First-principles data

AgAl [Cmmm], under an applied pressure of 5 GPa / PET-OMAD-S (machine-learned potential) / mean atomic volume: 15.7 Å³ per atom [experiment: AgAl (R-3m) at ambient pressure: volume = 17.18 Å³/atom (diffraction)]
CaZrPd4As2 [R-3m], under an applied pressure of 2 GPa / DFT (PBEsol) / lattice constant a: 4.538 Å / unit-cell edge length c: 22.86 Å / density ρ: 8.636 g/cc / mean NN distance: 2.673 Å / mean bond length between the As site and its 14 nearest neighbours: 2.998 Å
TaSbS5 [I4mm] / DFT (PBE) / formation energy from the elements: -0.04 eV/atom
AgRu3 [Pm-3m] / PBE+D3(BJ) / lowest ω_opt(Γ) (< 0 if imaginary): 97.08 cm⁻¹
Nb2O5 [Pmmn] / r2SCAN meta-GGA / lattice constant a: 3.821 Å / b lattice parameter: 12.93 Å / unit-cell edge length c: 3.970 Å / density ρ: 4.500 g/cc / mean NN distance: 1.857 Å / distance from oxygen to the closest atom in its first coordination shell: 1.780 Å [experiment: Nb2O5 (phase not stated): density = 4.47 g/cm³]
WMoSe3Te, two-dimensional crystal, ΔL/L0 = +1.5% along the in-plane direction orthogonal to a shortest lattice vector, other dimensions clamped / RPBE / me*: 0.46 m_0
AuCu3-type ScGa3 / DFT-LDA / near-Fermi-level density of states (DOS, window half-width ≈ 0.2 eV): 0.401 states/eV per atom
Zn6B2C3O3 [Pmm2] / DFT (PBE) / maximum distance from C to its first-shell neighbors: 2.273 Å
tetragonal ZrO2, uniaxially strained by +2% along [001] / CHGNet 0.3.0 (machine-learned potential) / energy relative to the unstrained structure: 2.465 meV per atom / uniaxial stress (+ tensile, − compressive): 3.902 GPa
VIr2NiSi4 [P4/mmm] / PET-OMat-S (machine-learned potential) / K0: 207 GPa
Ga2SiO5 [Pnma], (010) in-plane biaxial strain of -2% / MACE-MPA-0 (machine-learned potential) / mean atomic volume: 11.4 Å³ per atom
PbSnSSe [Amm2] / DFT-LDA / calculated direct gap Eg,dir: 0.584 eV
HfTa [P4/mmm], at the lattice parameters of NbTa / DFT (PBEsol) / near-Fermi-level density of states (DOS, window half-width ≈ 0.2 eV): 1.308 states/eV per atom
Sc3InN4 [P-43m], (111) in-plane biaxial strain of -1% / rev-vdW-DF2 / me*: 0.32 m_0
GeSnSSe [R3m] / SevenNet-l3i5 (machine-learned potential) / formation energy from the elements: -0.32 eV/atom
GaAlAsSb [R3m] / GW (G0W0@PBE) / calculated direct gap Eg,dir: 0.958 eV
Bi4SeTe5, two-dimensional crystal / PBE+D3(BJ) (remark: doubtful: the k-points may have missed a band edge, or a crossing of bands) / ionisation energy: 5.35 eV
Al2PSb [R3m], +1% biaxial strain in the (0001) plane / PET-OMat-S (machine-learned potential) (remark: without LO-TO splitting) / highest-frequency Γ mode without LO–TO splitting: 403 cm⁻¹
InBBi2 [R3m] / DFT (PBE) / formation energy from the elements: 0.54 eV/atom
MgCa2TeO6 [Fm-3m] / SevenNet-l3i5 (machine-learned potential) / Voigt–Reuss–Hill shear modulus: 80.10 GPa / modulus of elasticity (Hill average): 198.9 GPa / C11: 247.6 GPa / C12: 68.88 GPa / C44: 74.45 GPa / Poisson's ratio (Voigt–Reuss–Hill average): 0.242
TaNbRu6 [P4/mmm], uniaxially strained by -1.5% along [100] / DFT (PBEsol) (remark: doubtful) / energy relative to the unstrained structure: 2.442 meV per atom
W2ZrC3 [P-3m1] / LAK / near-Fermi-level density of states (DOS, window half-width ≈ 0.2 eV): 0.431 states/eV per atom
B3ScAl2N6 [P31m] / DFT (PBEsol) / mean atomic volume: 8.8 Å³ per atom
L12 Fe3Pd, pressure 3 GPa, Pm-3m symmetry before optimization / LAK / net magnetization: 2.27 μ_B/atom